Computed values

formula & symmetry & theory & remark & energy of formation [eV/atom] & lab value \\
\hline
Ta$_3$TiV$_2$Cu$_2$ & Pmm2 & r2SCAN & - & 0.08 & - \\
Na$_2$MgHgF$_6$ & R3 & PBEsol & - & -2.56 & - \\
Ag2InBSe4 & I-4 & LDA & - & -0.20 & - \\
Mg$_2$Y$_3$Al & P-3m1 & optB86b-vdW & - & -0.24 & - \\
HfW$_2$S$_6$ & P-31m & r²SCAN+D3(BJ) & - & -1.01 & - \\
CdHg4STe4 & Imm2 & SOGGA11 & - & -0.31 & - \\
Ti$_4$AuSiN$_2$ & P-6m2 & LDA & - & -1.45 & - \\
Y$_3$Lu$_3$Ru$_4$In$_2$ & I4/mmm & PBEsol & - & -0.43 & - \\
Mg2Zn2Se3Te & Cm & MACE-MPA-0 (machine-learned potential) & - & -0.87 & - \\
Ca2Sb2O7 & C2/m & SevenNet-0 (machine-learned potential) & - & -2.06 & - \\
HfZrMoRh & P4mm & MS-B86bl & - & -0.50 & - \\
LaPd2Sb & R-3m & r2SCAN & - & -0.93 & - \\
Sr$_2$GeTe$_5$ & Cm & HSE06 & doubtful: it includes the strain energy of another functional's geometry & -0.85 & - \\
Ti$_2$CuC & P6$_3$/mmc & HSE06 & doubtful: it includes the strain energy of another functional's geometry & -0.49 & - \\
RuGa3 & P42/mnm & PET-OMat-S+D3(BJ) (machine-learned potential) & - & -0.33 & - \\
MgScY & I4mm & HSE06 & - & -0.05 & - \\
In3P2N & I-4m2 & PET-OMat-S (machine-learned potential) & - & -0.04 & - \\
CdAg$_2$ZrS$_4$ & I-4 & WC & doubtful: it includes the strain energy of another functional's geometry & -0.73 & - \\
Al$_5$N$_3$O$_3$ & Pmm2 & PBEsol & - & -2.08 & - \\
MoNiGe2 & P4mm & PBEsol & - & 0.03 & - \\
TaMoCuPt & Pmmm & r²SCAN+SOC & - & -0.20 & - \\
NbTi$_3$Si$_4$ & Pm & HSE06 & - & -0.80 & - \\
TiAg2 & Cmcm & MACE-MPA-0 (machine-learned potential) & not the ground state & 0.05 & - \\
InSb & I4/m & MACE-MPA-0 (machine-learned potential) & - & 0.04 & InSb (F-43m): formation enthalpy -30.5 kJ/mol (298.15 K) \\
Ca3SeSi3 & Cmmm & r2SCAN & - & -0.54 & - \\
InGa2NSb2 & Cm & r2SCAN & - & -0.02 & - \\
ZrTe$_2$Se & P2$_1$/m & r²SCAN+D3(BJ) & - & -0.97 & - \\
Sn$_4$GePb$_3$ & Pmm2 & PBEsol & - & 0.17 & - \\
Sr2PbO4 & P21/m & HSE06 & - & -1.87 & Sr2PbO4 (Pbam): formation enthalpy -1565 kJ/mol (powder, 298.15 K, isoperibol solution calorimetry in 6M HCl) \\
Fr$_2$LuAgI$_6$ & Fm-3m & r2SCAN & - & -1.54 & - \\
V2S5 & P21/m & HSE06+D3(BJ) & - & -0.65 & - \\
SiPdGe & P-62m & MACE-MPA-0 (machine-learned potential) & - & -0.01 & - \\